{"formula": "CsGaO₂", "sg": "Fd-3m", "case": "at 5 GPa", "xc": "mBJ", "calculated smallest direct gap [eV]": 5.362}
{"formula": "alpha-alane (AlH₃)", "case": "-2.25% biaxial strain in the (10-10) plane, other dimensions held", "xc": "HSE06@PBE", "calculated smallest direct gap [eV]": 4.208, "experiment": "unstrained AlH3 (R-3c): optical gap 3.72 eV (powder, UV-vis diffuse reflectance absorption edge)"}
{"formula": "Al₂AsP", "sg": "P-4m2", "case": "-3% uniaxial strain along [001]", "xc": "GW (G₀W₀@PBEsol)", "calculated smallest direct gap [eV]": 1.765}
{"formula": "Ge₄SSeTe₂", "sg": "C2/m", "case": "at 3 GPa", "xc": "PBEsol0", "remark": "doubtful: the run may have ended in a false, metastable or unconverged electronic or spin state", "calculated smallest direct gap [eV]": 0.249}
{"formula": "MgZnSe₂", "sg": "R-3m", "xc": "HSE06@PBE", "calculated smallest direct gap [eV]": 1.462}
{"formula": "Sc₃GaN₄", "sg": "C2/m", "xc": "GGA-PBEsol", "calculated smallest direct gap [eV]": 1.235}
{"formula": "4H-SiC", "sg": "P63mc", "case": "-1.5% biaxial strain in the (0001) plane", "xc": "GFN1-xTB (tight binding)", "calculated smallest direct gap [eV]": 3.078, "experiment": "unstrained SiC (3C, F-43m): smallest direct gap 6.0 eV (298 K)"}
{"formula": "cubic BaZrO₃", "case": "+0.75% uniaxial strain along [001]", "xc": "GGA-PBE", "calculated smallest direct gap [eV]": 3.370, "experiment": "unstrained BaZrO3 (cubic perovskite, Pm-3m): smallest direct gap 5.3 eV (Γ-Γ)"}